DFT results

* MgHg2ZnO4 (No. 25): r²SCAN+D3(BJ) density 8.882 g/cm³, mean distance to the nearest neighbour 2.065 Å, lattice constant a 4.041 Å, lattice constant b 4.588 Å, lattice constant c 5.596 Å, mean distance from the Hg site to its 5 nearest neighbours 2.302 Å
* Ba2IrPdIn4 (No. 38): DFT-r2SCAN density 8.005 g/cm³, mean distance to the nearest neighbour 2.886 Å, lattice constant a 8.048 Å, lattice constant b 4.548 Å, mean distance from the Pd site to its 9 nearest neighbours 3.021 Å
* MnFeCo3Ni2Pd (C2/c): DFT-r2SCAN density 8.914 g/cm³, mean distance to the nearest neighbour 2.526 Å, lattice constant a 7.346 Å, lattice constant b 7.069 Å, lattice constant c 7.339 Å, β of the conventional cell 90.16 °
* Zr5PtFe4 (No. 123), spins antiparallel between neighbouring (100) planes: DFT-PBEsol density 9.175 g/cm³, mean distance to the nearest neighbour 2.725 Å
* NiCu6Ge (No. 187): DFT-r2SCAN density 9.074 g/cm³, mean distance to the nearest neighbour 2.528 Å, lattice constant a 5.102 Å, lattice constant c 4.162 Å, mean distance from the Ni site to its 12 nearest neighbours 2.546 Å
* La4InGaN2 (P-6m2): DFT-PBEsol density 6.692 g/cm³, mean distance to the nearest neighbour 2.761 Å, lattice constant a 3.652 Å, lattice constant c 16.50 Å, mean distance from the La site to its 3 nearest neighbours 2.547 Å
* LiTaSe3 (No. 161): DFT-PBEsol density 6.608 g/cm³, mean distance to the nearest neighbour 2.487 Å, lattice constant a 6.526 Å, lattice constant c 17.37 Å, mean distance from the Se site to its 4 nearest neighbours 2.619 Å
* C18H4Cl4Sb4S4 (No. 2): r²SCAN+D3(BJ) density 2.763 g/cm³, mean distance to the nearest neighbour 1.480 Å, lattice constant a 7.660 Å, lattice constant b 8.259 Å, lattice constant c 10.42 Å, mean distance from the Sb site to its 2 nearest neighbours 2.145 Å
* KSnS2 (No. 166): DFT-r2SCAN density 3.613 g/cm³, mean distance to the nearest neighbour 2.857 Å, lattice constant a 3.982 Å, lattice constant c 22.29 Å, mean distance from the Sn site to its 6 nearest neighbours 2.746 Å [expt.: a = 3.67, c = 25.61 Å (diffraction)]
* TiNbPt14 (P-1): DFT-r2SCAN density 19.44 g/cm³, mean distance to the nearest neighbour 2.741 Å, lattice constant a 4.841 Å, lattice constant b 7.353 Å, lattice constant c 7.392 Å, mean distance from the Ti site to its 12 nearest neighbours 2.763 Å
* In4PAs3 (No. 38): DFT-r2SCAN density 5.342 g/cm³, mean distance to the nearest neighbour 2.604 Å, lattice constant a 4.283 Å, lattice constant b 8.568 Å, lattice constant c 12.11 Å, mean distance from the In site to its 4 nearest neighbours 2.623 Å
* La2Ir3CuGa4 (No. 115): DFT-r2SCAN density 10.55 g/cm³, mean distance to the nearest neighbour 2.657 Å, lattice constant a 4.245 Å, lattice constant c 10.46 Å, mean distance from the Ga site to its first shell of neighbours 2.517 Å
* SiH3Br (No. 36): HSE06+D3 density 1.999 g/cm³, mean distance to the nearest neighbour 1.627 Å, lattice constant a 7.286 Å, lattice constant b 5.801 Å, lattice constant c 8.728 Å, mean distance from the Si site to its 3 nearest neighbours 1.474 Å
* Zr2FeIn3 (No. 194): DFT-PBEsol (remark: not the ground state) density 8.260 g/cm³, mean distance to the nearest neighbour 2.834 Å, lattice constant a 5.617 Å, lattice constant c 8.575 Å, mean distance from the In site to its 12 nearest neighbours 2.985 Å
* Lu4AsSb2Bi (No. 10): DFT-PBEsol density 9.742 g/cm³, mean distance to the nearest neighbour 2.929 Å, lattice constant a 7.259 Å, lattice constant b 4.189 Å, lattice constant c 7.291 Å, β of the conventional cell 109.4 °
* Li3Dy (No. 225): DFT-PBEsol density 3.134 g/cm³, mean distance to the nearest neighbour 3.160 Å, lattice constant a 7.297 Å, mean distance from the Li site to its 8 nearest neighbours 3.160 Å